First-principles data

When PbMg7S6Se2 in #156 is calculated with PBEsol, the effective mass of electrons is 1.24 mₑ.

When WCo7 in #225 (ε_biax = -1% in the (001) plane) is calculated with PBEsol, the mean atomic volume is 11 Å^3/atom.

When Y3Fe2Au in #123 (constrained to the Y3Ru2Au lattice) is calculated with HSE06, the theoretical band gap is 0.0 eV.

Experimentally, unstrained ScTe (P63/mmc) has a volume of 24.71 Å³/atom (293 K, diffraction). When ScTe in #194 (ε_biax = +0.75% in the (10-10) plane) is calculated with r2SCAN, the mean atomic volume is 26 Å^3/atom.